DFT results

Crystal	Space group	Case	Theory	Remark	Result	measured
MgTe	F-43m	-	DFT (LDA)	-	c44 15.82 GPa; polycrystalline Poisson's ratio ν (Hill average) 0.367; polycrystalline longitudinal sound velocity 3.732 km/s; polycrystalline shear wave velocity 1.712 km/s; Debye temperature ΘD from the average sound velocity 180.0 K	-
LaSeCl	Pnma, #62	-	SCAN	doubtful: it includes the strain energy of another functional's geometry	formation energy from the elements -2.54 eV atom⁻¹	-
C10H6Se2	P-1, #2	in the C10H6S2 lattice	r2SCAN+D3(BJ)+SOC	-	average electron effective mass 1.42 m_0	-
Mg6RuS6O2	I4/mmm, #139	-	PET-OMat-S (machine-learned potential)	without LO-TO splitting	highest optical phonon frequency at Γ 511 cm^-1	-
PdV2Se6	C2/m, #12	-	DFT (LDA)	-	density of electronic states g(E) within roughly 0.2 eV on either side of the Fermi level 0.694 states/eV per atom	-
Ba2MgF6	I4/mmm, #139	[001], [100] shear strain component = +0.75%	DFT (PBEsol)	-	energy difference ΔE with respect to the unstrained lattice 0.094 meV atom⁻¹; shear stress τ 0.274 GPa	-
MnS2	P6_3mc, #186	(0001) biaxial strain, ε = -2.4%	rev-vdW-DF2	-	atomic volume 17.2 A^3/atom	unstrained MnS2 (Pa-3): volume = 18.76 Å³/atom (diffraction)
BeZrIrAl	F-43m, #216	-	hybrid DFT (HSE06)	-	computed lowest direct bandgap 1.664 eV; hole conductivity effective mass (directional harmonic mean) 0.444 m_0	-
MgFeCl6	R-3, #148	ferromagnetic (10-10) sheets with alternating magnetization	DFT (PBEsol)	-	atomic volume 20.1 A^3/atom	-
In2GeTe4	I-4m2, #119	-	DFT (PBEsol)	-	atomic volume 29.5 A^3/atom	-
Rh4Ni3PtGe4	P-43m, #215	-	DFT (r2SCAN)	-	cell parameter a 5.616 Å; ρ_calc 10.06 g/cm3; nearest-neighbor distance averaged over all atoms 2.417 Å; minimum first-shell coordination distance d_min of Pt 2.475 Å; longest Pt–neighbour distance in the first coordination sphere 2.475 Å	-
C8H7BrO2	P-1, #2	at 2 GPa	DFT (LDA)	-	average electron effective mass 5.25 m_0	-